First-principles data

MgPtPd2 [P4/mmm, tetragonal] by r²SCAN => unit-cell parameter a 3.952 angstrom, c lattice constant 3.889 angstrom, D_calc 11.82 g/cm³, mean nearest-neighbour (NN) spacing 2.772 angstrom
AcFeO6I [P312, trigonal] by rSCAN => maximum atom-resolved spin moment 3.954 μB
C2H4N2Se2 [P21/c, monoclinic] by HSE06+D3 => theoretical smallest direct gap 2.745 eV, hole eff. mass (directional harmonic avg.) 1.270 m₀
RbKCdO2 [I4mm], +3% biaxial strain in the (001) plane, other dimensions held by LDA => electron effective mass 0.59 m₀
Cr3Si-type Mo3Sn by PBEsol => bulk modulus K 235 GPa
La6FeCoSn2 [I4mm, tetragonal] by PBEsol => mean atomic volume 28 Å³ per atom
antiperovskite Ba3SnO [Pm-3m, cubic], biaxially strained by +1.2% in the (110) plane by LDA => energy difference ΔE with respect to the unstrained lattice 1.990 meV/atom, mean in-plane stress (negative in compression) 1.023 GPa
CrRh3 [Pm-3m, cubic], +2% equibiaxial strain in (001), other strain components zero by PBEsol => magnetic moment 0.3 Bohr magnetons per atom
ZrTeSe4 [C2/m, monoclinic], +3% equibiaxial strain in (100), other strain components zero by HSE06+D3 => theoretical smallest direct gap 0.991 eV, hole eff. mass (directional harmonic avg.) 0.215 m₀, energy difference ΔE with respect to the unstrained lattice 17.51 meV/atom, mean in-plane stress (negative in compression) 3.303 GPa
SnSi5N8 [Pm, monoclinic] by evGW@r²SCAN => theoretical electronic band gap 5.5 eV
Fe3Co2Pt [P-3m1, trigonal], cell parameters taken from Fe3Co2Ni by WC => average DOS within approximately ±0.2 eV of the Fermi level 1.109 states/eV per atom, spin polarization ratio near the Fermi energy -74.31 %, maximum atom-resolved spin moment 2.684 μB
NaLi3O4 [P-1, triclinic], P-1-ordered, unlike-pair fraction 44% by HSE06+BSE (remark: doubtful: the cells may differ in a second way, such as a distortion that only some of them made, so their differences needn't come from the stated change) => binding energy of the first direct exciton 3.273 eV
Ge6Se5 [C2/m, monoclinic] by r²SCAN => average DOS within approximately ±0.4 eV of the Fermi level 0.343 states/eV per atom
Sr2CaTi3O9 [Pm] by r²SCAN => mean atomic volume 12 Å³ per atom
Mg3Sc2O6 [R3m, rhombohedral], cell parameters taken from Mg3Ga2O6 by r²SCAN => electron effective mass 0.70 m₀
VB (vanadium monoboride) [I41/amd, tetragonal], under 10 GPa by r²SCAN => mean atomic volume 9 Å³ per atom; vs experiment: VB (Cmcm) at ambient pressure: volume = 9.16 Å³/atom (295 K, diffraction)
C6H4ClN3 [P-1] by optPBE-vdW (remark: doubtful) => hole eff. mass (directional harmonic avg.) 4.312 m₀
Mo2Co3Si4 [Imm2] by r²SCAN => maximum first-shell Mo–neighbour separation r_max 2.383 angstrom
CoFe [Pnma] by MACE-MPA-0 (machine-learned potential) => mean atomic volume 12 Å³ per atom; vs experiment: CoFe (Pm-3m): volume = 11.66 Å³/atom (diffraction)
MnHgBr2 [C2/m, monoclinic] by PBEsol => mean atomic volume 28 Å³ per atom
Pd2AuIn [P4/mmm, tetragonal] by PBEsol => mean atomic volume 16 Å³ per atom
LaLuGeN2O2 [P3m1, trigonal] by HSE06 => theoretical electronic band gap 2.5 eV
VCrGaC [P63mc, hexagonal] by OFR2 => average DOS within approximately ±0.4 eV of the Fermi level 0.755 states/eV per atom
BaSrAgSb [F-43m] by r²SCAN => strong-absorption edge at α = 10 × 10⁴ cm⁻¹ 0.774 eV, R(589 nm) 29.98 %, refractive index at 589 nm 2.879, k at 589 nm 1.183, refractive index at 193 nm 0.933, k at 193 nm 1.476